Calculated properties

We ran PET-OMAD-S+D3(BJ) (machine-learned potential) on ZnN6 (space group P21/c) (-1.5% [010] uniaxial strain) (remark: without LO-TO splitting) and found that its highest Γ-point phonon frequency is 2284 cm^-1.
When CS14 (space group R-3m) (at 6 GPa) is calculated with RS-DDH, the theoretical band gap Eg is 3.3 eV.
We ran PBEsol on stannite HgCu2GeTe4 (space group I-42m) and found that its formation energy is -0.1 eV atom⁻¹.
We ran PET-OMAD-S (machine-learned potential) on Mg3NBi (space group Pm-3m) and found that its VRH Poisson's ratio is 0.219, its speed of sound (longitudinal, polycrystalline) is 5.018 km s⁻¹, its polycrystalline transverse sound velocity is 3.010 km s⁻¹ and its Debye temperature derived from elastic moduli is 385.5 K.
We ran B1WC on MoMg3P4 (space group Pmn21) and found that its theoretical band gap Eg is 1.4 eV.
We ran PBEsol on ZrAuCuSn (space group Pmmm) and found that its softest optical mode frequency at q = 0 (negative if unstable) is 72.94 cm^-1, its electron-phonon coupling parameter is 0.422 and its electron mean free path (EMFP) at 300 K is 5.877 nm.
When BiSc3SeTe5 (space group Cm) is calculated with r2SCAN+rVV10, the theoretical minimum direct band gap is 0.969 eV.
When Ag2NaRbSe2Te4 (space group C2) is calculated with PBEsol (remark: doubtful: the cell and its end members may not have kept one structure), the ΔH_mix relative to RbAgSeTe2 (C2/c) and NaAgSeTe2 (C2/c) is 9.338 meV atom⁻¹.
We ran r²SCAN on BiGaO3 (space group Pcca) (+0.75% biaxial strain in the (010) plane) and found that its a-axis length is 5.472 Å, its b is 5.108 Å, its length of lattice vector c is 10.04 Å, its crystallographic density Dx is 7.729 g/cc, its average distance from each atom to its closest neighbor is 1.918 Å and its shortest center-to-vertex distance in the Ga coordination polyhedron is 1.849 Å. In experiments on BiGaO3 (Pcca), a = 5.416, b = 5.133, c = 9.937 Å (time-of-flight neutron powder diffraction, on the paper's own axes).
When KLiSe (space group P4/nmm) is calculated with PBEsol (remark: without LO-TO splitting), the highest Γ-point phonon frequency is 375 cm^-1.
We ran PBEsol on Mg2HgZn2S5 (space group I-4m2) (at 1.5 GPa) and found that its average volume per atom is 21 A^3/atom.
We ran r²SCAN on InCu5 (space group C2/m) (-3% isotropic strain within the (001) plane) (remark: doubtful: two programs disagree under PBEsol) and found that its elastic strain energy is 20.27 meV atom⁻¹.
When AlCuMo (space group Imma) is calculated with PBEsol+DMFT, the largest paramagnetic-state d-shell local moment at long times is 0.101 Bohr magnetons, the instantaneous d-shell moment (maximum over sites) is 1.787 Bohr magnetons and the m*/m_band is 1.102.
We ran r²SCAN on HfYGe (space group P4/nmm) and found that its density of states within about 0.2 eV of the Fermi energy is 0.657 states/eV per atom, its ħω_p (directional average) is 2.869 eV, its intraband plasma frequency ωp (E ∥ ab) is 3.339 eV, its c-axis Drude plasma frequency is 1.551 eV, its orientation-averaged ρλ product is 21.67 10⁻¹⁶ Ω m² and its resistivity–mean free path product in the basal plane is 16.29 10⁻¹⁶ Ω m².
When Po3SeS5 (space group P1) is calculated with optB86b-vdW (remark: doubtful: it includes the strain energy of another functional's geometry), the ΔH_mix relative to PoSe2 (C2/m) and PoS2 (C2/m) is 4.722 meV atom⁻¹.
We ran r²SCAN on Al3Rh2Ta (space group P4/mmm) and found that its a-axis length is 2.940 Å, its length of lattice vector c is 9.931 Å, its crystallographic density Dx is 9.050 g/cc, its average distance from each atom to its closest neighbor is 2.612 Å and its mean separation ⟨d⟩ between tantalum and its 12 closest neighbors is 2.881 Å.
When Hg7Se4Te3 (space group R3m) is calculated with SCAN+rVV10 (remark: doubtful), the density of states within about 0.4 eV of the Fermi energy is 0.439 states/eV per atom.
We ran HSE06 on Zr4AuCu (space group I422) and found that its density of states within about 0.2 eV of the Fermi energy is 1.072 states/eV per atom, its C11 is 142.3 GPa, its C12 is 119.8 GPa, its C13 is 101.7 GPa, its C33 is 148.4 GPa and its C44 is 0.95 GPa.
When InRhRuTi (space group F-43m) is calculated with LDA, the softest optical mode frequency at q = 0 (negative if unstable) is 206.5 cm^-1.
When NaLiTiF6 (space group P312) is calculated with G0W0+BSE, the binding energy of the first direct exciton is 3.613 eV, the energy of the first bright exciton is 6.216 eV and the n_BSE(589 nm) is 1.539.
When Ba2CaS3 (space group Immm) is calculated with r²SCAN, the crystallographic density Dx is 3.815 g/cc, the average distance from each atom to its closest neighbor is 3.017 Å, the a-axis length is 4.343 Å, the b is 6.251 Å, the length of lattice vector c is 13.18 Å and the mean bond length between the Ca site and its 6 nearest neighbours is 2.998 Å.
We ran PBEsol on SnPb4BaS6 (space group C2/m) and found that its speed of sound (longitudinal, polycrystalline) is 3.732 km s⁻¹, its polycrystalline transverse sound velocity is 2.047 km s⁻¹ and its Debye temperature derived from elastic moduli is 228.2 K.
We ran WC on AlHfTi6 (space group P-6m2) (+1% biaxial strain in (0001), no Poisson relaxation) and found that its density of states within about 0.2 eV of the Fermi energy is 0.955 states/eV per atom.
When InTa3B (space group Pm-3m) is calculated with HSE06 (remark: without LO-TO splitting), the highest Γ-point phonon frequency is 714 cm^-1.
We ran r²SCAN on Hg2AgBSe4 (space group I-4) (-1.6% isotropic strain within the (001) plane) and found that its elastic strain energy is 2.347 meV atom⁻¹ and its mean biaxial stress (tension positive) is -0.993 GPa.
We ran HSE06 on Ba3MoO6 (space group C2/m) and found that its formation energy is -2.6 eV atom⁻¹.
We ran MACE-MPA-0 (machine-learned potential) on CuKS (space group Cmcm) and found that its VRH shear modulus G is 22.37 GPa, its E_VRH is 55.69 GPa, its VRH Poisson's ratio is 0.245, its speed of sound (longitudinal, polycrystalline) is 4.465 km s⁻¹, its polycrystalline transverse sound velocity is 2.596 km s⁻¹ and its Debye temperature derived from elastic moduli is 303.9 K.
When GeTe2 (germanium ditelluride) (space group Pbcn) is calculated with N12, the formation energy is 0.1 eV atom⁻¹.
When ordered Ba0.5Sr0.5Mg2 (space group F-43m) is calculated with PBEsol, the intrinsic resistivity at 300 K is 39 μΩ·cm.
When In4S2Te3Se (space group P1) is calculated with HSE06, the theoretical band gap Eg is 1.9 eV.
When L21 Fe2MnSi is calculated with HSE06 (remark: doubtful; without LO-TO splitting), the highest Γ-point phonon frequency is 519 cm^-1.
When Rh2NbMg (space group P4/mmm) is calculated with optB86b-vdW (remark: doubtful: it includes the strain energy of another functional's geometry), the formation energy is -0.5 eV atom⁻¹.